First-principles data

According to HSE06, the (112̄0) face of LiBaInCl₆ (#149) (13.1 Å thick film) has a computed band gap of 4.44 eV. At the HSE06 level, the (101) face of MgLa₂P₂ (#127) (10.6 Å thick film) shows a computed band gap of 0.15 eV. According to r2SCAN+D3(BJ), the (010) face of R-Nb₂O₅ (3.8 Å thick film) has a computed band gap of 3.26 eV. Measurements on bulk Nb2O5 (amorphous) find a band gap of 3.4 eV. According to HSE06, InAl₂Ga₂BP₆ (#8) has a computed band gap of 1.49 eV. According to AM05, the (100) face of Cs₂SnBr₄I₂ (#139) (11.9 Å thick film) has a computed band gap of 1.17 eV. As measured, Cs2SnBr4I2 (alloy, Fm-3m) has an optical gap of 1.63 eV (film, UV-vis-NIR absorption edge). According to PBEsol, Zr₄CoGa (#124) has a computed band gap of 0.00 eV. At the HSE06 level, the (110) face of BaAg₂Sb₂ (#129) (4.8 Å thick film) shows a computed band gap of 0.00 eV. At the HSE06 level, the (112̄0) face of Cs₂NaFeH₆ (#164) (12.3 Å thick film) shows a computed band gap of 2.21 eV. At the HSE06 level, the (112̄0) face of ordered GeS₀.₅Se₀.₂₅Te₀.₂₅ (#160) (3.9 Å thick film) shows a computed band gap of 1.62 eV. According to HSE06, the (110) face of Ta₂Mo₃ (#123) (6.7 Å thick film) has a computed band gap of 0.00 eV. According to r²SCAN, a film, in (101̄0) orientation, of Ta₂Nb (approximately 12 Å thick, {211} in cubic notation) has a computed band gap of 0.00 eV. According to HSE06, K4ZnSb2 (R-3m) has a computed band gap of 1.49 eV. According to HSE06, the (11-20) surface of ThCd2 (P6/mmm) (7.5 Å film) has a computed band gap of 0.00 eV. At the TASK level, In2ZrBr6 (R-3) shows a computed band gap of 2.88 eV. At the HSE06 level, MgZrN₂ (#141) shows a computed band gap of 1.61 eV. At the WC level, VWMoGe₆ (#42) shows a computed band gap of 0.00 eV. At the HISS level, the (112̄0) face of SrPtTeO₆ (#149) (10.5 Å thick film) shows a computed band gap of 3.06 eV. At the HSE06 level, the (010) surface of AgZnInTe3 (Cm) (8.9 Å film) shows a computed band gap of 2.03 eV. At the LDA level, ordered SrIn₁.₅Ga₀.₅O₄ (#166) shows a computed band gap of 1.69 eV. At the HSE06 level, the (010) surface of Ag3Al5 (Cm) (7.3 Å film) shows a computed band gap of 0.00 eV. According to HISS, the (100) face of LaPdCuSn₂ (#129) (9.0 Å thick film) has a computed band gap of 0.00 eV. At the r²SCAN level, the (10-10) surface of Sc2SiSe (R-3m) (10.9 Å film) shows a computed band gap of 0.00 eV. According to r2SCAN+SOC, the (112̄0) face of CdZn₂STe₂ (#156) (6.4 Å thick film) has a computed band gap of 2.02 eV. At the HSE12s+SOC level, the (100) face of FrLiPo (#129) (10.3 Å thick film) shows a computed band gap of 1.24 eV. According to HSE06, the (100) face of InTaO₃ (#12) (9.5 Å thick film) has a computed band gap of 1.48 eV. According to HISS, the (100) surface of MgLa2Y (C2/m) (13.1 Å film) has a computed band gap of 0.00 eV. According to HSE06, a film, in (001) orientation, of WCr (around 13 Å thick, {110} surface in the parent cubic setting, substitutional Ti on the outermost Cr sites) has a computed band gap of 0.00 eV. At the optB88-vdW level, the (112̄0) face of HfTi₂MoN₄ (#164) (4.4 Å thick film) shows a computed band gap of 0.00 eV. According to HISS, the (112̄0) face of Sc₃Sb₂S (#164) (5.9 Å thick film) has a computed band gap of 0.00 eV. At the r2SCAN+rVV10 level, Nb₈Mn (#139) shows a computed band gap of 0.00 eV. According to HSE12, a film, in (0001) orientation, of Ba (about 14 Å thick, with europium in place of the outermost barium) has a computed band gap of 0.00 eV. According to HSE06, the (110) face of Ag₉Cu (#123) (8.1 Å thick film) has a computed band gap of 0.00 eV.